| crystal | symmetry | system | theory | remark | result | experimental value |
|---|---|---|---|---|---|---|
| Al3 B1 Ga5 N12 Sc3 | P31m, #157 | -3% biaxial strain in the (10-10) plane | PBEsol | - | strain energy per atom 21.15 meV/atom; average in-plane normal stress (+ tensile, − compressive) -9.771 GPa | - |
| Cd1 Pb4 Se1 Te4 | R3m, #160 | - | PET-OMat-S (machine-learned potential) | - | mean atomic volume 33 A^3/atom | - |
| Al2 As1 Ga1 P2 | P3m1, #156 | +1% uniaxial strain along [11-20] | PBE | - | mean atomic volume 22 A^3/atom | - |
| ZrN | P63/mmc | +0.8% biaxial strain in the (0001) plane | PET-OMAD-S (machine-learned potential) | - | lowest optical phonon frequency at Γ (imaginary shown as negative) 169.7 1/cm | - |
| Ga2 S1 Se1 | - | nanosheet | PBE+D3 | doubtful | electron affinity 4.0 eV | - |
| Hg1 Se1 Te2 Zn2 | P3m1, #156 | at 2 GPa | Stillinger-Weber (force field) | - | mean atomic volume 27 A^3/atom | - |
| Al2 As4 B1 Ga1 | Cm, #8 | +2.4% uniaxial strain along [100] | HSE06@PBE | - | calculated E$_g$ (direct) 0.922 eV | - |
| C4 Mo3 Si2 Ta3 | P3m1, #156 | - | PET-OMat-S (machine-learned potential) | - | arithmetic mean of the Voigt and Reuss shear moduli 129.5 GPa; polycrystalline Young's modulus (Hill) 330.8 GPa; C$_{11}$ 398.9 GPa; C$_{12}$ 153.6 GPa; C$_{13}$ 192.3 GPa; C$_{33}$ 350.0 GPa | - |
| Al6 Ru3 Ti1 | Amm2, #38 | at 5 GPa | r2SCAN | - | mean density of states in a window of roughly ±0.2 eV centred on E$_F$ 0.334 states/eV per atom | - |
| K3 O6 Rb1 V2 | P6$_3$/mcm, #193 | - | r2SCAN | - | largest local magnetic moment (spin contribution) 1.120 μ_B | - |
| Ge1 Pb2 Sn1 | P3m1, #156 | at 4 GPa | PET-MAD-S 1.6 (machine-learned potential) | - | mean atomic volume 32 A^3/atom | - |
| IrCoAl4 | Cmmm | -0.75% uniaxial strain along [100] | PBEsol | - | a-axis lattice constant 5.377 angstrom; unit-cell edge length b 8.395 angstrom; cell length c 4.177 angstrom; D$_{calc}$ 6.324 g/cc; average nearest-neighbor distance 2.473 angstrom; smallest first-neighbour distance of iridium 2.492 angstrom | - |
| As2 Nb3 P2 Ta1 | Cm, #8 | -1.6% uniaxial strain along [010] | PET-OMat-S (machine-learned potential) | - | strain energy per atom 2.724 meV/atom; uniaxial stress σ (positive in tension) -3.278 GPa | - |
| NaCl-type NdS | - | -1.2% uniaxial strain along [001] | SCAN | - | magnetization M 1.8 Bohr magnetons per atom | - |
| Bi1 Cu1 O1 Se1 | P4/nmm, #129 | -2% biaxial strain in the (110) plane | PET-OMat-S (machine-learned potential) | - | lowest optical phonon frequency at Γ (imaginary shown as negative) 45.60 1/cm | - |
| TiSnS4 | P-3m1 | on the lattice of HfSnS4 | PBE | - | hole conductivity effective mass (directional harmonic mean) 0.858 m_0 | - |
| Ge2SiN4 | Cc | +3.38% shear strain between [010] and [001] | PBEsol | - | strain energy per atom 3.676 meV/atom; shearing stress (τ) 3.262 GPa | - |
| Ag1 Co2 Pd1 | P2/m, #10 | spins ferromagnetic | PBE | - | mean atomic volume 14 A^3/atom | - |
| Cd6 S5 Se1 | P3m1, #156 | -0.8% biaxial strain in the (10-10) plane | GLLB-SC | - | effective mass of electrons 0.16 m_0 | - |
| shandite Ni$_3$Sn$_2$S$_2$ | - | at 15 GPa | LDA | - | mean density of states in a window of roughly ±0.2 eV centred on E$_F$ 0.431 states/eV per atom | - |
| C2 Nb1 V1 | P4/mmm, #123 | - | r2SCAN | - | mean atomic volume 10 A^3/atom | - |
| Na6ZnCd2 | C2/m | - | PBE | - | Debye temperature from elastic constants 166.3 K | - |
| Ca2 La1 O6 Ru1 | R-3, #148 | - | r2SCAN | - | mean atomic volume 14 A^3/atom | - |
| hcp Co | - | started as hcp | PBE | - | a-axis lattice constant 2.488 angstrom; cell length c 4.024 angstrom; D$_{calc}$ 9.072 g/cc; average nearest-neighbor distance 2.472 angstrom; shortest Co–X distance (X any atom) 2.472 angstrom | a = 2.507, c = 4.069 Å (X-ray diffraction), density = 8.85 g/cm³ (α, hexagonal, 293 K) |
| Mo2 Se3 Te5 W2 | P3m1, #156 | -2% uniaxial strain along [0001] | rev-vdW-DF2 | - | effective mass of electrons 0.46 m_0 | - |
| Ge1 O7 Sc2 Zr1 | Cmc2$_1$, #36 | - | PBE | - | effective mass of electrons 2.41 m_0 | - |
| B5 Mn2 Os1 Pr2 | C2, #5 | - | PBE | - | a-axis lattice constant 10.44 angstrom; unit-cell edge length b 3.995 angstrom; cell length c 7.776 angstrom; ∠(a, c) of the conventional cell 123.9 ° | - |
| wurtzite InP | - | - | HSE06@PBE | - | calculated electronic band gap 1.3 eV | InP (P63mc): band gap = 1.42 eV (nanostructure, 300 K, photoluminescence) |
| ZrMoN2 | P-6m2 | -0.5% biaxial strain in the (0001) plane | vdW-DF-cx | - | mean atomic volume 13 A^3/atom | - |
| PrO2 | Fm-3m | - | PBE | - | mean density of states in a window of roughly ±0.2 eV centred on E$_F$ 1.845 states/eV per atom; average electron speed at the Fermi level 1.768 10⁵ m/s | - |
| As1 Bi1 N2 Sr6 | Fm-3m, #225 | on the lattice of Sr6N2BiSb | r2SCAN | - | isotropic Poisson ratio (VRH) 0.161; longitudinal acoustic velocity (polycrystalline average) 4.430 km/s; transverse sound velocity v$_t$ of the polycrystalline aggregate 2.816 km/s; Debye temperature from elastic constants 302.4 K | - |
| MgNi2O3 | P-3m1 | -3% biaxial strain in the (0001) plane | PBE+U | - | magnetization M 0.7 Bohr magnetons per atom | - |